Calculated properties

According to PBE, B2S2Te (I41md) (remark: without LO-TO splitting) has a highest zone-center phonon frequency of 757 cm-1.
At the PBEsol level, CrPO₅ (P4/n, no. 85) (keeping the MoPO₅ lattice) shows a mean distance to the nearest neighbour of 1.553 Å and a mean distance from the Cr site to its first shell of neighbours of 1.561 Å.
At the MACE-MPA-0 (machine-learned potential) level, cobalt monoselenide (P6₃/mmc, no. 194) shows a volume of 15.0 Å³/atom. When it is measured, the volume is 15.12 Å³/atom (diffraction).
At the rVV10 level, 2H-tungsten(IV) selenide shows a lowest optical phonon at the zone centre (negative if imaginary) of 20.91 cm⁻¹.
According to PET-OMat-S (machine-learned potential), Zn₃In₂ (R3̄m, no. 166) has a lowest optical phonon at the zone centre (negative if imaginary) of 43.33 cm⁻¹.
According to PBE0@PBE, Zr₃GeO₈ (Immm, no. 71) (uniaxial [010] strain of -2%) has a theoretical band gap of 4.65 eV.
According to PBE, hexagonal caesium magnesium chloride ((0001) plane strained biaxially by +0.5%) has a volume of 30.3 Å³/atom.
According to PBE, rock-salt zirconium(III) nitride has a volume of 12.1 Å³/atom. When it is measured, the volume is 11.99 Å³/atom (diffraction).
At the LDA level, CdGa₅P₄ (R3m, no. 160) shows a density of states within about 0.2 eV of the Fermi level of 0.252 states/eV per atom.
At the PBEsol level, MnPd (P6̄m2, no. 187) (remark: not the ground state) shows a net magnetic moment of 2.08 μB/atom.
At the HSE06@PBE level, rhombohedral GaLaO₃ (under biaxial strain of +2.4% in the (0001) plane, other dimensions fixed) shows a theoretical band gap of 4.30 eV. In experiments on unstrained GaLaO3 (Pnma), the band gap is 4.4 eV.
According to WC, normal spinel ferrous orthotitanate (remark: doubtful: it includes the strain energy of another functional's geometry) has a formation energy of -2.01 eV/atom. When Fe2TiO4 (Fd-3m) is measured, the formation enthalpy is -1488.5 kJ/mol (ulvospinel, 298 K).
According to r2SCAN, Ti₆FeTeS (P6̄, no. 174) (keeping the Zr₆FeTeS lattice) has a mean distance to the nearest neighbour of 2.647 Å and a mean distance from the Ti site to its 2 nearest neighbours of 2.599 Å.
According to GLLB-SC, Cs2AgBiBr6 (Fm-3m) (-2.25% uniaxial strain along [111], other dimensions held) has a hole mass (harmonic mean over directions) of 0.380 m_e.
According to PBEsol, lead titanium oxide (R3m, no. 160) has a static dielectric constant of 218.8. Measurements on PbTiO3 (P4mm) find a static permittivity of 200 (ceramic, approximate).
According to MEAM (force field), CsCl-type CoFe ((001) plane strained biaxially by -2%) has a lowest optical phonon at the zone centre (negative if imaginary) of 285.8 cm⁻¹.
At the PBEsol level, Sc₃InAl₂N₆ (Cm, no. 8) (remark: doubtful) shows a hole mass (harmonic mean over directions) of 1.677 m_e.
According to PBE, BaCaHf₂O₆ (P4/mmm, no. 123) (pressurized to 5 GPa) has a volume of 14.0 Å³/atom.
At the PBE level, zirconium(IV) carbide (Fm3̄m, no. 225) (keeping the TaC lattice) shows a density of states within about 0.2 eV of the Fermi level of 0.136 states/eV per atom, a shear modulus (Hill average) of 224.4 GPa, a Young's modulus (Hill average) of 564.0 GPa, an elastic constant C12 of 169.4 GPa, an elastic constant C44 of 174.7 GPa and a Poisson's ratio (Hill average) of 0.256. In the lab, unstrained ZrC (Fm-3m) shows a shear modulus of 162 GPa, a C12 of 100 GPa (roughly, at room temperature, from phonon dispersion curves) and a C44 of 160 GPa (roughly, at room temperature, from phonon dispersion curves). In the lab, unstrained ZrC (cubic, Fm-3m) shows a Young's modulus of 410 GPa and a Poisson's ratio of 0.196 (polycrystal, 293 K).
At the SevenNet-0 (machine-learned potential) level, InAl₃P₂Sb₂ (R3m, no. 160) shows a shear modulus (Hill average) of 20.57 GPa, a Young's modulus (Hill average) of 54.66 GPa, an elastic constant C11 of 87.70 GPa, an elastic constant C12 of 41.57 GPa, an elastic constant C13 of 33.64 GPa and an elastic constant C33 of 85.34 GPa.
At the SevenNet-0 (machine-learned potential) level, PtNiCu₂ (C2/m, no. 12) (remark: without LO-TO splitting) shows a highest zone-center phonon frequency of 252 cm-1.
At the PBE level, A15 V₃Sn (under biaxial strain of +1.5% in the (001) plane, other dimensions fixed) shows a density of states within about 0.2 eV of the Fermi level of 1.495 states/eV per atom, an energy relative to the unstrained cell of 6.733 meV/atom and a mean in-plane stress, positive in tension of 4.871 GPa.
According to PBE+D3, CdInAlO₄ (R3m, no. 160) (uniaxial [0001] strain of +2%, laterally clamped) (remark: doubtful: the differences between the cells may be largely numerical noise or rounding) has a hole mass (harmonic mean over directions) of 2.873 m_e.
According to GFN1-xTB (tight binding), W₃MoSSe₇ (P3m1, no. 156) has a volume of 18.8 Å³/atom.